Crystal & Space group & System & Theory & Remark & top zone-centre optical mode [cm^-1] & lab value \\
\hline
MnBeZn2O4 & I-42m & - & r2SCAN & without LO-TO splitting & 664 & - \\
Zr-In-Ga compound ZrIn$_{2}$Ga & I4/mmm, #139 & - & HSE06 & without LO-TO splitting & 193 & - \\
scandium aluminum fluoride ScAlF$_{6}$ & Fm-3m, #225 & - & PET-MAD-S 1.6 (machine-learned potential) & without LO-TO splitting & 681 & - \\
copper germanium sulphide & Imm2, #44 & +2.4% uniaxial strain along [001], other dimensions held & PBEsol & without LO-TO splitting & 375 & - \\
Zr$_{2}$TiS$_{3}$H$_{3}$I$_{3}$ & Cm, #8 & on the lattice of Zr2TiS3H3Br3 & rVV10 & without LO-TO splitting & 1248 & - \\
cubic gallium(III) antimonide & - & +6.75% shear strain between [110] and [001] & BLYP & without LO-TO splitting & 199 & unstrained GaSb (zinc blende, F-43m): highest zone-centre phonon 225.6 cm⁻¹ (Raman scattering) \\
bixbyite indium sesquioxide & - & +1.5% biaxial strain in the (111) plane & r2SCAN & without LO-TO splitting & 618 & In2O3 (Ia-3): highest zone-centre phonon 636 cm⁻¹ (at 10 K, by Raman spectroscopy, on a single crystal) \\
Mg-Ni-Rh compound Mg$_{4}$NiRh & Cmmm, #65 & - & r2SCAN & without LO-TO splitting & 318 & - \\
W$_{2}$TiSiC$_{4}$ & P3m1, #156 & - & PBEsol & without LO-TO splitting & 745 & - \\
Nb-V-Mo compound Nb$_{5}$VMo$_{2}$ & C2, #5 & -1.5% uniaxial strain along [100] & r2SCAN & without LO-TO splitting & 246 & - \\
SrMgAl3 & I-4m2 & - & r2SCAN & without LO-TO splitting & 349 & - \\
Ca-Zn-Ni compound Ca$_{2}$ZnNi$_{2}$ & Immm, #71 & on the lattice of Ca2MgNi2 & PET-OMat-S (machine-learned potential) & without LO-TO splitting & 192 & - \\
rubidium magnesium cadmium fluoride Rb$_{2}$MgCdF$_{6}$ & Fm-3m, #225 & +0.75% biaxial strain in the (001) plane & PBEsol & without LO-TO splitting & 478 & - \\
HInS2 & R3m & - & PBEsol+D3(BJ) & without LO-TO splitting & 871 & - \\
titanium tungsten boride TiW$_{3}$B$_{4}$ & Pmm2, #25 & - & PBEsol & without LO-TO splitting & 682 & - \\
Ta-Nb-Co-Cu compound TaNbCo$_{3}$Cu & R3m, #160 & +3% biaxial strain in the (0001) plane & SG4 & without LO-TO splitting & 386 & - \\